Computed values

According to r²SCAN+D3(BJ), CH4N2O (space group P21212) (at 0.5 GPa) (remark: without LO-TO splitting) has a highest zone-center phonon of 3596 cm-1.
According to r²SCAN+D3(BJ), carbon dioxide phase I (at p = 1 GPa) (remark: without LO-TO splitting) has a highest zone-center phonon of 2401 cm-1. When CO2 (alpha-CO2 (cubic), Pa-3) is measured, the highest zone-centre phonon is 2344 cm⁻¹ (film, 65 K, infrared transmission spectroscopy).
At the MACE-MPA-0 (machine-learned potential) level, intermetallic Nb₅Pt₂ (space group No. 139) (remark: without LO-TO splitting) shows a highest zone-center phonon of 211 cm-1.
At the EAM (force field) level, intermetallic Ta₃TiW₂Pt₂ (space group No. 107) (remark: without LO-TO splitting) shows a highest zone-center phonon of 232 cm-1.